Calculated properties

HfVO₄ (C2/m, monoclinic) was studied in HSE06 hybrid DFT, where its calculated direct gap E_g^dir equals 3.18 eV and its calculated band gap with SOC equals 3.15 eV.
Within HSE06 hybrid DFT, SbSeBr (Pnma) is found to have a calculated direct gap E_g^dir of 2.11 eV.
Ni₂V₄O₉ (Cc, monoclinic) was studied in r2SCAN+U, where its calculated direct gap E_g^dir equals 0.67 eV.
Within HSE06 hybrid DFT, Cd2PI (I-42d) is found to have a calculated direct gap E_g^dir of 1.99 eV.
Within HSE06 hybrid DFT, BeGeSbP (Cc) is found to have a calculated direct gap E_g^dir of 1.18 eV.
Sr₆ScAl(BO₃)₆ (R3̄, rhombohedral) was studied in HSE06 hybrid DFT, where its calculated direct gap E_g^dir equals 6.92 eV and its calculated band gap with SOC equals 6.89 eV.
tetragonal sodium tetrathiophosphate (P4̄2₁c, tetragonal) was studied in HSE06 hybrid DFT, where its calculated direct gap E_g^dir equals 3.38 eV. In the lab, it shows a band gap of 4.05 eV (powder, UV-vis diffuse reflectance).
Within HSE06 hybrid DFT, Sn2OF5 (C2/m) is found to have a calculated direct gap E_g^dir of 3.94 eV and a calculated band gap with SOC of 3.32 eV.
CdTiO3 (Pnma) was studied in HSE06 hybrid DFT, where its calculated direct gap E_g^dir equals 3.75 eV, its calculated band gap with SOC equals 3.75 eV, its ρ equals 6.35 g cm⁻³ and its E_hull (compound itself excluded from the hull) equals 41 meV atom⁻¹. In experiments on it, the band gap is 2.8 eV (powder, diffuse reflectance) and the density is 6.5 g/cm³ (orthorhombic, 298 K).
KSrNb₂O₆F (Ima2, orthorhombic) was studied in r2SCAN meta-GGA, where its calculated direct gap E_g^dir equals 3.89 eV.
Within HSEsol, CuGaTeS (Cc, monoclinic) is found to have a calculated direct gap E_g^dir of 1.71 eV, a calculated band gap with SOC of 1.63 eV, a ρ of 5.49 g cm⁻³ and an E_hull (compound itself excluded from the hull) of 38 meV atom⁻¹.
Ag₂GaAlTe₄ (I4̄, tetragonal) was studied in HSE06 hybrid DFT, where its calculated direct gap E_g^dir equals 1.61 eV, its calculated band gap with SOC equals 1.39 eV, its ρ equals 5.54 g cm⁻³ and its E_hull (compound itself excluded from the hull) equals 1 meV atom⁻¹.